Compound & Symmetry & Case & Method & Result & observed \\
\hline
Ge$_{2}$PbSi & No. 160 & under uniaxial strain of +0.8% in the [0001] direction & WC & D(E) averaged from about 0.2 eV below to about 0.2 eV above E$_{F}$ 0.154 states/eV per atom; mean Fermi speed 6.319 10⁵ m/s & - \\
FePd (iron palladium) & No. 166 & (10$\bar{1}$0) in-plane biaxial strain of -1% & PBE & perpendicular strain ε$_{⊥}$ along the (10$\bar{1}$0) normal 0.965 % & - \\
ordered In$_{0.75}$Al$_{0.25}$N & No. 6 & under uniaxial strain of -1% in the [100] direction & PBEsol & directional harmonic mean hole mass ⟨1/m$_{h}$*⟩⁻¹ 0.186 m_0; strain energy E$_{s}$ 0.972 meV per atom; axial stress under uniaxial loading (tensile positive) -2.089 GPa & - \\
Ni (nickel) & No. 225 & - & r2SCAN & mean atomic volume 10.5 Å3/atom & volume = 10.94 Å³/atom (293 K, diffraction) \\
C$_{5}$Nb$_{2}$V$_{2}$W & No. 166 & (0001) in-plane biaxial strain of +2% & LDA & D(E) averaged from about 0.2 eV below to about 0.2 eV above E$_{F}$ 0.519 states/eV per atom & - \\
Y2AlN3 & P-3m1 & at 8 GPa & r2SCAN+rVV10 & theoretical VBM–CBM gap 0.73 eV & - \\
TiMo2 & Fmmm & - & PBEsol & D(E) averaged from about 0.2 eV below to about 0.2 eV above E$_{F}$ 1.019 states/eV per atom; mean Fermi speed 4.680 10⁵ m/s & - \\
BInSb$_{2}$ & No. 156 & - & revPBE & D(E) averaged from about 0.2 eV below to about 0.2 eV above E$_{F}$ 0.241 states/eV per atom; mean Fermi speed 4.791 10⁵ m/s & - \\
TiWNi4 & F-43m & - & PET-OMat-S (machine-learned potential) & mean atomic volume 12.3 Å3/atom & - \\
TaTi3Si2Ge2 & Pmmm & - & PBE & unit-cell edge length a 3.654 Å; lattice parameter b 4.578 Å; c 7.540 Å; theoretical density 6.924 g/cc; average nearest-neighbor distance 2.617 Å; minimum first-shell distance around Ta 2.657 Å & - \\
Ca$_{2}$O$_{2}$SSe & No. 160 & - & SevenNet-l3i5 (machine-learned potential) & lowest Γ-point phonon frequency excluding acoustic modes (imaginary reported as negative) -51.49 1/cm & - \\
CuKS$_{3}$Zr & No. 63 & (100) in-plane biaxial strain of +1% & RPBE & theoretical VBM–CBM gap 0.62 eV & CuKS3Zr (Cmcm): optical gap = 1.4 eV (at an unstated temperature, by diffuse reflectance, on a powder) \\
TaNb2P3 & Fdd2 & - & PBEsol & energy per atom referenced to the Cc atomic arrangement -0.286 meV per atom & - \\
CrCl$_{3}$ (chromium(III) chloride) & - & sheet, in-plane ε$_{xx}$ = ε$_{yy}$ = +1.5% & LDA & ionization potential 6.60 eV & - \\
Au3CuSn4 & P2/m & -1.5% uniaxial strain along [001] & PBEsol+D3(BJ) & D(E) averaged from about 0.2 eV below to about 0.2 eV above E$_{F}$ 0.337 states/eV per atom & - \\
monoclinic AlGaO$_{3}$ & No. 12 & strained +5.4% in shear between [001] and [010] & PBEsol & average nearest-neighbor distance 1.846 Å; minimum first-shell distance around Al 1.855 Å; longest Al bond length in the first coordination shell 2.062 Å & - \\
Te (tellurium) & No. 221 & - & LDA & D(E) averaged from about 0.2 eV below to about 0.2 eV above E$_{F}$ 0.534 states/eV per atom; mean Fermi speed 16.39 10⁵ m/s & - \\
4H-ZnS & P63mc & +0.8% biaxial strain in the (0001) plane & PBE & theoretical direct band gap 1.985 eV & unstrained ZnS (4H, P63mc): band gap = 3.85 eV \\
AlAsBN & No. 187 & - & PBE+D3(BJ) & lowest Γ-point phonon frequency excluding acoustic modes (imaginary reported as negative) -131.4 1/cm & - \\
β-mercury sulfide & - & - & PBEsol & theoretical density 7.539 g/cc; average nearest-neighbor distance 2.553 Å; unit-cell edge length a 5.896 Å; mean distance d$_{avg}$ of the 4 nearest atoms from the Hg site 2.553 Å & density = 7730 kg/m³, or 7.73 g/cm³ (β, 298 K), a = 5.84 Å (β, zincblende, 298 K) \\
Br$_{3}$Cl$_{3}$K$_{2}$Mo & No. 160 & - & PBE & D(E) averaged from about 0.2 eV below to about 0.2 eV above E$_{F}$ 0.627 states/eV per atom; spin polarization near the Fermi level 100 %; max. atomic spin moment m$_{s}$ 1.681 μB & - \\
AlIn$_{2}$O$_{6}$Sc & No. 187 & - & PBE & theoretical direct band gap 2.322 eV & - \\
MnPS$_{3}$ (manganese phosphorus trisulfide) & No. 12 & under uniaxial strain of -0.75% in the [010] direction & rev-vdW-DF2 & magnetic moment 0.00 μB per atom & - \\
rocksalt calcium sulfide & No. 225 & - & r2SCAN & mean atomic volume 23.2 Å3/atom & volume = 23.03 Å³/atom (diffraction) \\